Computed values

[r2SCAN] orthorhombic B2Mn2Sn in Cmmm (remark: doubtful: it includes the strain energy of another functional's geometry): formation energy = 0.10 eV/atom
[MACE-MPA-0 (machine-learned potential)] tetragonal RuZn2Zr3 in I4/mmm, I4/mmm configuration, 67% heteroatomic pairs: shear modulus (Hill average) = 32.38 GPa, Young's modulus (Hill average) = 89.48 GPa, highest zone-centre vibration of the computed cell = 198.1 cm⁻¹, energy relative to the P4/mmm order = 40.77 meV/atom, Poisson's ratio (Hill average) = 0.382, longitudinal speed of sound in a polycrystal = 4.691 km/s
[HSE06] MnFe2Al in P4/mmm, on the lattice of MnFe2Ga: magnetic moment = 2.39 μB/atom [observed: unstrained MnFe2Al (Fm-3m): saturation moment per atom = 0.33 μB (spontaneous magnetisation)]
[PBEsol] NiAl2S4 in C2/m: elastic Debye temperature = 461.5 K
[SOGGA] tetragonal BiLu2O2 in I4/mmm: theoretical band gap = 0.00 eV [observed: band gap = 0 eV (ThCr2Si2 type, a metal, no gap)]
[PET-OMat-S (machine-learned potential)] tetragonal GeN4SiSn2 in I-42m (remark: without LO-TO splitting): highest zone-center phonon = 716 cm-1
[PET-OMat-S (machine-learned potential)] tetragonal Cs2F5Mn in P4/mmm, (001)-plane biaxial strain: +1.5% (remark: not the ground state): energy relative to the unstrained cell = 1.032 meV/atom, mean in-plane stress, positive in tension = 0.473 GPa
[r2SCAN] trigonal Ag3Cu4Sn3 in P3m1: reflectance at 589 nm = 82.43 %, refractive index at 589 nm = 1.155, extinction coefficient at 589 nm = 4.652, refractive index at 193 nm = 0.793, extinction coefficient at 193 nm = 1.707
[r2SCAN] rhombohedral C5Ti2WZr2 in R3m: formation energy = -0.81 eV/atom
[r2SCAN] beta-diniobium carbide: density of states within about 0.2 eV of the Fermi level = 0.401 states/eV per atom
[MVS] PdAu2Zn2 in R-3m: reflectance at 589 nm = 75.25 %, refractive index at 589 nm = 1.183, extinction coefficient at 589 nm = 3.789, refractive index at 193 nm = 1.332, extinction coefficient at 193 nm = 1.527
[HSEsol] trigonal GaY3Zn2 in P-3m1, (0001)-plane biaxial strain: +2.4%: theoretical band gap = 0.00 eV
[MACE-MPA-0 (machine-learned potential)] monoclinic K2Te5 in C2/m: shear modulus (Hill average) = 4.00 GPa, Young's modulus (Hill average) = 10.81 GPa, Poisson's ratio (Hill average) = 0.352, longitudinal speed of sound in a polycrystal = 2.005 km/s, transverse speed of sound in a polycrystal = 0.959 km/s, elastic Debye temperature = 94.61 K
[SevenNet-l3i5 (machine-learned potential)] orthorhombic Co5Ni3Pt2 in Amm2: shear modulus (Hill average) = 63.24 GPa, Young's modulus (Hill average) = 172.6 GPa, Poisson's ratio (Hill average) = 0.364, longitudinal speed of sound in a polycrystal = 4.992 km/s, transverse speed of sound in a polycrystal = 2.306 km/s, elastic Debye temperature = 337.6 K
[AM05] In2Ga2BAs5 in Cm, +2% uniaxial strain along [100], other dimensions held (remark: doubtful: the gap is so narrow that the bands may be crossed or inverted): theoretical smallest direct gap = 0.018 eV
[RS-DDH] monoclinic C20H12F2N4O4 in C2/c, (100)-plane biaxial strain: +1.5%: theoretical smallest direct gap = 3.716 eV
[r2SCAN] hexagonal GaPtZr in P-62m: volume = 17.6 Å³/atom
[PBEsol] tetragonal Fe4Ga5Ir in P4/mmm: volume = 12.1 Å³/atom
[GFN1-xTB (tight binding)] monoclinic GeN8Si4Sn in Pm, uniaxial [100] strain of +1%, laterally clamped: hole mass (harmonic mean over directions) = 2.374 m_e, energy relative to the unstrained cell = 0.856 meV/atom, uniaxial stress, positive in tension = 2.305 GPa
[r2SCAN] monoclinic C8MoNbSi2Ti4 in Pm: volume = 12.5 Å³/atom
[LDA] monoclinic C12H16CdN2S8 in C2/m, under biaxial strain of +1.6% in the (010) plane, other dimensions fixed (remark: doubtful): hole mass (harmonic mean over directions) = 3.139 m_e
[PBEsol] trigonal Co3CuIn2 in P3m1: density of states within about 0.2 eV of the Fermi level = 1.099 states/eV per atom, spin polarisation near the Fermi level = -65.61 %, largest spin moment on one atom = 1.635 μB
[HSE06] rhombohedral Ba2PdSe in R-3m: theoretical band gap = 1.15 eV
[LDA] B2 lead selenide: volume = 24.7 Å³/atom [observed: PbSe (Fm-3m): volume = 28.67 Å³/atom (298 K, diffraction)]
[GAM] tetragonal ordered GaAs0.4Sb0.6 in I-4m2, uniaxial [110] strain of +2.4%, laterally clamped: energy relative to the unstrained cell = 3.216 meV/atom, uniaxial stress, positive in tension = 1.711 GPa
[r2SCAN+rVV10] 6R-tantalum diselenide in R3m, (0001)-plane biaxial strain: -1%: theoretical band gap = 0.00 eV [observed: unstrained TaSe2 (2H, P63/mmc): band gap = 0 eV (a metal, no gap)]
[r2SCAN0] hexagonal KO2Ta in P63/mmc: theoretical smallest direct gap = 3.046 eV
[r2SCAN+D3(BJ)] C6H18Si2Po in C2/c: volume = 11.0 Å³/atom
[PBEsol] SrMg2AlGe in I4mm: formation energy = -0.32 eV/atom
[PBEsol] tetragonal AuPd3Y2 in P4mm, +1.5% uniaxial strain parallel to [100]: volume = 19.0 Å³/atom
[v2-sregTM] Ni4CoSn in C2/m: density of states within about 0.2 eV of the Fermi level = 0.853 states/eV per atom, spin polarisation near the Fermi level = -48.30 %, largest spin moment on one atom = 1.567 μB
[r2SCAN+rVV10] trigonal Se4TaTe2W2 in P3m1: volume = 23.2 Å³/atom